Computed values

B2 RuAl (Pm$\bar{3}$m), (110) slab, 10.6 Å film; RPBE; calculated band-gap energy: 0.00 eV; vs experiment: bulk RuAl (Pm-3m): band gap 0 eV (metallic, no gap)
monoclinic LiBiCl$_4$ (C2/m), sheet, 2 layers; LDA; cleavage energy E$_{cl}$: 0.16 J m⁻²
β-Sn$_3$N$_4$, (0001) slab, 5.2 Å film; PBE; surface formation energy: 1.54 J m⁻²
monoclinic As$_2$Te$_3$ (C2/m), neutral Te interstitial, 30-atom cell, Te-rich; r2SCAN+D3(BJ)-ATM (remark: doubtful); formation energy: 2.16 eV
C (Fd-3m), (111) surface, 8.2 Å film, hydrogen-capped; r2SCAN; CBM depth below vacuum: 0.48 eV
monoclinic Li$_2$Ag$_5$ (C2/m), (100) slab, 9.6 Å film; PBEsol; electron work function: 3.91 eV
rhombohedral PbCdTe$_2$ (R$\bar{3}$m), neutral Te antisite on the Cd site, 28-atom cell, from the pure elements; LDA; formation energy: 1.26 eV
hexagonal SnGe$_3$ (P6$_3$mc); r2SCAN; density of states within about 0.4 eV of the Fermi energy: 0.061 states/eV per atom